First-principles data

open-framework Si (Si24) (Cmcm), -2.4% uniaxial strain along [010] / GGA-PBEsol (remark: doubtful: the gap is so narrow that the bands may be inverted) / electron effective mass 0.32 m_e [expt.: unstrained Si (Fd-3m): electron mass = 0.26 mₑ (a conductivity mass)]